Formula & Space group & Case & expt. & Functional & Remark & Result \\
\hline
SrWN$_{3}$ & P1 & - & - & HSE06 & - & formation energy -0.63 eV/atom \\
HfTa$_{5}$C$_{6}$ & C2/m & dilute Pd impurity & - & r²SCAN & - & heat of solution of Pd 3.40 eV; heat of solution of Pd at saturation 3.78 eV; change of volume by one atom of Pd 1.0 Å³ \\
Pb$_{3}$Ti$_{2}$O$_{7}$ & I4/mmm & (100) face, against: Si & - & band alignment in G0W0 (on r2SCAN's bands) & the crystal distorts in a learned potential & ionisation energy by G0W0 5.50 eV; electron affinity by G0W0 2.67 eV; barrier for electrons from silicon by G0W0 1.95 eV; barrier for holes from silicon by G0W0 -0.43 eV; limiting barrier from silicon by G0W0 -0.43 eV \\
scheelite-type PrAsO$_{4}$ & - & (213) face & - & r²SCAN & - & surface energy 1.15 J/m2 \\
LiIrGa & P6$_{3}$/mmc & (10$\bar{1}$0) face & - & r²SCAN & - & work function 3.36 eV \\
Sc2Se3 & Fddd & anion: Se & - & HSE06 & - & energy of hydrolysis to H2Se -0.44 eV per H₂O \\
GeSeS & P2$_{1}$/c & - & GeSeS (β): density = 3.6 g/cm³ (phase obtained by shock compression) & HSE06+D3 & - & calculated least direct gap 2.73 eV; calculated band gap with spin-orbit coupling 2.71 eV; density 3.81 g/cm³; energy above competing phases 23 meV/atom \\
CuInSiSe$_{4}$ & I$\bar{4}$ & - & - & r2SCAN+rVV10 & - & volume 24.6 Å³/atom \\
RbLiSnO2 & C2/m & - & - & HSE06 & - & calculated band gap 2.86 eV \\
ordered CdTe$_{0.8}$Se$_{0.2}$ & P3m1 & - & CdTe0.8Se0.2 (alloy, F-43m): band gap = 1.43 eV (photoluminescence) & DD-RSH-CAM with spin-orbit coupling & - & calculated band gap 1.27 eV \\
Mg$_{16}$HfTi$_{7}$O$_{32}$ & C2 & (20$\bar{1}$) face & - & r²SCAN & - & surface energy 1.65 J/m2 \\
Ni3TeO6-type Mn$_{2}$FeWO$_{6}$ & - & neutral O vacancy defect (VO), O-rich & - & r²SCAN & - & formation energy 5.09 eV \\
ZnBeS2 & I-42d & - & - & r²SCAN & - & bulk modulus 88 GPa \\
Sr3CaTi4O12 & C2 & (20-1) surface & - & r²SCAN & - & adsorption energy of H2O on a metal or metalloid ion -1.09 eV; adsorption energy of NH3 on a metal or metalloid ion -0.93 eV; adsorption energy of H2O on a metal or metalloid ion less that of NH3 -0.16 eV \\
HgZn4Se5 & I-4 & - & - & HSE06 & - & calculated least direct gap 1.84 eV \\
Sr2FeAlO6 & Fm-3m & - & - & r²SCAN & - & density 5.48 g/cm³; cohesive energy 5.50 eV/atom \\
LaScTeO6 & P-31c & - & - & HSE06 with spin-orbit coupling where it matters, at 300 K & - & density-of-states mass of the electrons in HSE06 0.83 mₑ \\
ZnInAsTe & Pmn21 & - & - & a fit to the RPA's screening (on r2SCAN's bands) & - & inverse range of the screening 1.16 Å⁻¹ \\
CuCdAlS3 & C2221 & (110) surface & - & r²SCAN & - & ionization energy 5.33 eV \\
Pr$_{2}$Rh$_{5}$Sn$_{4}$ & Fmmm & - & - & r²SCAN & - & volume 21.3 Å³/atom \\
Ti$_{3}$NiZn$_{2}$ & P4mm & (102) face, spin polarization neglected & - & r2SCAN+rVV10 & - & surface energy 2.41 J/m2 \\
Cd$_{2}$AuAlSe$_{4}$ & I$\bar{4}$2m & - & - & r2SCAN+rVV10 & - & net magnetic moment 0.00 μB/atom \\
Ba$_{3}$Sb$_{2}$O$_{8}$ & R$\bar{3}$m & - & - & HSE06 & - & calculated least direct gap 4.64 eV; calculated band gap with spin-orbit coupling 4.62 eV \\
Ca$_{7}$Sc$_{16}$SnSe$_{32}$ & C2/m & - & - & HSEsol & - & calculated band gap 1.49 eV \\